Calculated properties

At the HSE06 level, rhombohedral gadolinium orthogallate (R$\bar{3}$c) shows a total magnetic moment per atom of 1.4 μB per atom. At the PBEsol level, hexagonal Fe$_{3}$Sn (biaxial ε$_{∥}$ = -1.2%, (0001) plane) shows a total magnetic moment per atom of 1.6 μB per atom. In the lab, Fe3Sn (P63/mmc) shows a net moment of 1.7 μB/atom (at 2 K, by SQUID magnetometry, on a single crystal). At the r2SCAN+rVV10 level, monoclinic Ba$_{2}$CuNiO$_{4}$ (C2/m) shows a total magnetic moment per atom of 0.1 μB per atom. According to MS-B86bl, FeMn4 (I4/m) has a total magnetic moment per atom of 0.0 μB per atom. According to WC, ZrIrCoAl (F-43m) (+2.4% biaxial strain in the (001) plane, other dimensions held) has a total magnetic moment per atom of 0.2 μB per atom. At the TM level, hexagonal Y$_{3}$NiLi$_{2}$Al$_{3}$ (P$\bar{6}$2m) shows a total magnetic moment per atom of 0.1 μB per atom. At the Hartree-Fock level, orthorhombic iron orthoniobate (Pnc2) (lattice parameters set to ScNbO$_{4}$ values) shows a total magnetic moment per atom of 0.8 μB per atom. At the r2SCAN level, monoclinic AuMnO$_{2}$ (C2/m) (remark: not the ground state) shows a total magnetic moment per atom of 1.0 μB per atom. According to HISS, cubic chromium diselenide (Pa$\bar{3}$) (lattice parameters set to CrS$_{2}$ values) has a total magnetic moment per atom of 0.7 μB per atom. At the vdW-DF2 level, 2H-vanadium ditelluride (P6$_{3}$/mmc) shows a total magnetic moment per atom of 0.3 μB per atom. At the HSE06 level, Hf2VSe4Te2 (P3m1) (on the lattice of Hf2SnSe4Te2) shows a total magnetic moment per atom of 0.1 μB per atom. At the HSE06 level, MnPd2Pb (Fm-3m) (+2.4% biaxial strain in the (001) plane) shows a total magnetic moment per atom of 1.2 μB per atom. At the PBEsol level, monoclinic SrMoF$_{6}$ (C2/m) shows a total magnetic moment per atom of 0.2 μB per atom. According to HSE06, MgCr2O5 (Cmcm) has a total magnetic moment per atom of 0.5 μB per atom. At the LDA (VWN) level, tetragonal EuAgSeF (P4/nmm) shows a total magnetic moment per atom of 1.7 μB per atom. At the HSE06 level, tetragonal EuAg$_{2}$Si$_{2}$ (I4/mmm) shows a total magnetic moment per atom of 1.4 μB per atom. At the PBEsol level, cubic Ba$_{2}$IrNiO$_{6}$ (Fm$\bar{3}$m) (biaxially strained by +3% in the (001) plane, cell otherwise fixed) (remark: doubtful: two programs disagree under PBEsol) shows a total magnetic moment per atom of 0.5 μB per atom. According to PBEsol, orthorhombic AlCoIrNi (Pmmm) has a total magnetic moment per atom of 0.4 μB per atom. At the r2SCAN level, L12 VPt$_{3}$ shows a total magnetic moment per atom of 0.3 μB per atom. In the lab, VPt3 (Pm-3m) shows a saturation moment per atom of 0.025 μB (4.2 K, high-field magnetization to 150 kOe). According to HSE06, B2 CoFe (Pm$\bar{3}$m) (biaxially strained by -3% in the (111) plane, cell otherwise fixed) has a total magnetic moment per atom of 2.5 μB per atom. In experiments on unstrained Fe0.5Co0.5 (Pm-3m), the saturation moment per atom is 2.42 μB (magnetization). At the r2SCAN+D3(BJ) level, HfV2O4 (I41/amd) shows a total magnetic moment per atom of 0.0 μB per atom. At the AM05 level, rhombohedral FePb$_{3}$SeTe$_{3}$ (R3m) (remark: not the ground state) shows a total magnetic moment per atom of 0.5 μB per atom. At the r2SCAN+rVV10 level, trigonal Ti$_{3}$Co$_{2}$Cu (P$\bar{3}$m1) shows a total magnetic moment per atom of 0.2 μB per atom. According to PBEsol, Y2VCu3 (R-3m) (on the lattice of Y2VIr3) has a total magnetic moment per atom of 0.4 μB per atom.